Computed values

Within PET-OMAD-S (machine-learned potential), Zn4TeSe3 (P-43m, #215) is found to have a volume of 23.7 Å³ per atom.
3R-CuInO2 was studied in LAK, where its volume equals 14.2 Å³ per atom. Experimentally, it has a volume of 13.60 Å³/atom (diffraction).